Computed values

In4NAs3 (space group Amm2, No. 38)
functional: HSE03
theoretical band gap Eg: 0.00 eV

ZrTiNi2Ge4 (space group P4mm, No. 99), at 15 GPa
functional: HSE06 hybrid DFT
theoretical band gap Eg: 0.00 eV

RhAl2 (space group Cmcm)
functional: BEEF-vdW
theoretical band gap Eg: 0.00 eV

Sc2SbBi (space group P6_3/mmc, No. 194)
functional: DFT (PBEsol)
theoretical band gap Eg: 0.00 eV

YZrSn (space group P4/nmm, No. 129), on the lattice of YZrBi
functional: r2SCAN meta-GGA
theoretical band gap Eg: 0.00 eV

AuNiO2 (space group P6_3/mmc, No. 194)
functional: HSE12s
theoretical band gap Eg: 0.00 eV

ScInAl2N4 (space group C2/m, No. 12), +0.8% biaxial strain in the (100) plane
functional: HSE06 hybrid DFT
theoretical band gap Eg: 3.17 eV

ZrNiSi (space group C2/m, No. 12)
functional: HSE03
theoretical band gap Eg: 0.00 eV

Ga2Al2P3Sb (space group R3m, No. 160), on the lattice of Ga2Al2P3As
functional: rev-vdW-DF2
theoretical band gap Eg: 0.00 eV

ordered Ga0.8Al0.2As (space group I-4, No. 82)
functional: DSH+SOC
theoretical band gap Eg: 1.77 eV
observed: Ga0.8Al0.2As (alloy, F-43m): band gap = 1.7 eV (film, host layers of quantum well solar cell)

NbW3Ti2C3 (space group P3m1, No. 156), on the lattice of NbW3Mo2C3
functional: HSE06 hybrid DFT
theoretical band gap Eg: 0.00 eV

Na3TaSe2S2 (space group Fmm2, No. 42)
functional: HSE06 hybrid DFT
theoretical band gap Eg: 3.32 eV

Ag5Cu (space group Pmmm, No. 47)
functional: HSE06 hybrid DFT
theoretical band gap Eg: 0.00 eV

PtSSe (space group C2/m, No. 12)
functional: HSE06+D3(BJ)
theoretical band gap Eg: 0.80 eV

Ca2BN2Cl (space group R-3m, No. 166)
functional: MS-B86bl
theoretical band gap Eg: 3.35 eV
observed: Ca2BN2Cl (Pnma): band gap = 3.99 eV (powder, diffuse reflectance)

H4SnP2F2 (space group C2/m, No. 12), -3% biaxial strain in the (001) plane, other dimensions held
functional: HSE06+D3(BJ)
theoretical band gap Eg: 2.33 eV

GeZr2TiO8 (space group Cmm2, No. 35)
functional: HSE06 hybrid DFT
theoretical band gap Eg: 3.85 eV

ordered Cd0.5Hg0.5S (space group R3m, No. 160)
functional: AM05+U
remark: doubtful: the gap is so narrow that the bands may be crossed or inverted
theoretical band gap Eg: 0.12 eV

Cs2NaLuI6 (space group Fm-3m, No. 225)
functional: HSE06 hybrid DFT
theoretical band gap Eg: 4.51 eV

Cu2InBTe2Se2 (space group P1, No. 1)
functional: DFT-LDA
theoretical band gap Eg: 0.56 eV

PdNiGe (space group P4/nmm, No. 129), +1.5% biaxial strain in the (110) plane, other dimensions held
functional: r2SCAN+rVV10
theoretical band gap Eg: 0.00 eV

In4GaAsSb4 (space group R3m, No. 160), at 3 GPa
functional: BLYP
theoretical band gap Eg: 0.00 eV

open-framework Si (Si24) (space group Cmcm), -1% biaxial strain in the (010) plane
functional: HSE06 hybrid DFT
theoretical band gap Eg: 1.02 eV
observed: unstrained Si (open-framework Si24, Cmcm): band gap = 1.3 eV (quasidirect)

D022 TaNi3 (space group I4/mmm, No. 139), +2.4% biaxial strain in the (100) plane
functional: r2SCAN meta-GGA
theoretical band gap Eg: 0.00 eV

SnGe2SiSe8 (space group P-4, No. 81)
functional: PBEsol+D3(BJ)
theoretical band gap Eg: 1.44 eV

AlB3N4 (space group P-43m, No. 215), -3% uniaxial strain along [111]
functional: CAM-B3LYP
theoretical band gap Eg: 8.15 eV

Ag4Ge2Te5S (space group Cm, No. 8)
functional: vdW-DF2
theoretical band gap Eg: 0.00 eV

B2CTe (space group I-42d, No. 122), at 5 GPa
functional: mTASK
theoretical band gap Eg: 0.63 eV

PdTeSe (space group P2_1/c, No. 14), +0.8% uniaxial strain along [010]
functional: HSE06 hybrid DFT
theoretical band gap Eg: 0.00 eV

ordered Hg0.25Zn0.75Te (space group Amm2, No. 38)
functional: DFT-LDA
theoretical band gap Eg: 0.59 eV

Be2Zn3SSe4 (space group R3m, No. 160), at 6 GPa
functional: HSE06 hybrid DFT
theoretical band gap Eg: 3.10 eV

AgZr2Al (space group P4/mmm, No. 123), on the lattice of MgZr2Al
functional: BEEF-vdW
theoretical band gap Eg: 0.00 eV